Y2SnSb (space group R-3m), (10-14) surface by r²SCAN -> vacuum work function 4.25 eV
vanadium boride (V5B12) (space group C2/m), (114) surface by r²SCAN -> vacuum work function 4.66 eV
hafnium zinc silicide (HfZnSi) (space group Pnma), (012) surface by r²SCAN -> vacuum work function 4.26 eV
calcium arsenide (Ca5As3) (space group P63/mcm), (0001) surface by r2SCAN+rVV10 -> vacuum work function 1.88 eV
Cu6GaGe (space group R-3m), (11-20) surface by r²SCAN -> vacuum work function 4.83 eV
Cs2ThRu4Si2P2 (space group I4/mmm), (001) surface by r2SCAN+rVV10 -> vacuum work function 2.30 eV
titanium tantalum nitride (TiTa4N5) (space group R-3m), (01-18) surface by r²SCAN -> vacuum work function 4.64 eV
InZr2AsTe2 (space group P-3m1), (0001) surface by r2SCAN+rVV10 -> vacuum work function 3.57 eV
titanium aluminum germanide (Ti2Al5Ge) (space group P-4m2), (112) surface by r²SCAN -> vacuum work function 4.20 eV
Ti3N2S (space group P63/mmc), (10-12) surface by r²SCAN -> vacuum work function 3.31 eV
scandium zirconium cobalt silicide (ScZrCo2Si2) (space group P21/m), (20-1) surface by r²SCAN -> vacuum work function 3.78 eV
Ni-In compound NiIn3 (space group I4/mmm), (103) surface, spin-paired calculation by RPBE -> vacuum work function 3.79 eV
CsRbPdGe2 (space group P-1), (010) surface by r2SCAN+rVV10 -> vacuum work function 1.59 eV
Ti-Pd-Zn compound TiPd4Zn3 (space group P21), (001) surface by r²SCAN -> vacuum work function 4.61 eV
Mg-Rh compound Mg6Rh (space group Cmcm), (221) surface by r²SCAN -> vacuum work function 3.66 eV
Ti-Al compound Ti2Al3 (space group C2/m), (201) surface by GGA-PBEsol -> vacuum work function 4.40 eV
tantalum tungsten boride (TaW2B3) (space group Cmcm), (010) surface by r²SCAN -> vacuum work function 4.56 eV
Mg-Au compound MgAu2 (space group I4/mmm), (110) surface by r²SCAN -> vacuum work function 4.37 eV
Mg-Rh compound Mg8Rh5 (space group Fd-3m), (110) surface by r²SCAN -> vacuum work function 3.54 eV
plutonium disulfide (space group P-3m1), (0001) surface by r2SCAN+rVV10 -> vacuum work function 6.10 eV
TaNiB2 (space group I41/amd), (110) surface by r²SCAN -> vacuum work function 4.65 eV
Ti5W4Al2B4C5 (space group P63/mmc), (10-10) surface by GGA-PBEsol -> vacuum work function 4.09 eV
Sc2Hf3B2C4 (space group P63/mmc), (10-10) surface by r²SCAN -> vacuum work function 3.49 eV
PdAlTe2 (space group R-3m), (0001) surface by r2SCAN+rVV10 -> vacuum work function 5.04 eV
La-Ru-Ir compound La2RuIr5 (space group P-3m1), (0001) surface by r2SCAN+rVV10 -> vacuum work function 2.72 eV
MgTi4C2N3 (space group Immm), (105) surface by r²SCAN -> vacuum work function 3.65 eV
Nb5N6 (space group P63/mcm), (10-12) surface by r²SCAN -> vacuum work function 3.35 eV
iridium ditelluride (space group Pa-3), (210) surface by r2SCAN+rVV10 -> vacuum work function 4.72 eV; vs lab value: IrTe2 (P-3m1): work function = 5.3 eV (single crystal, (001) face, 298 K, photoemission secondary-electron edge)
holmium scandium boride (HoScB4) (space group P6/mmm), (11-23) surface by r²SCAN -> vacuum work function 3.28 eV
zirconium iron silicide (ZrFe4Si2) (space group Pnnm), (121) surface by r²SCAN -> vacuum work function 4.28 eV
Na-Tl compound Na14Tl (space group P42/mnm), (201) surface by r²SCAN -> vacuum work function 2.62 eV
umangite (Cu3Se2), (001) surface by r²SCAN -> vacuum work function 5.16 eV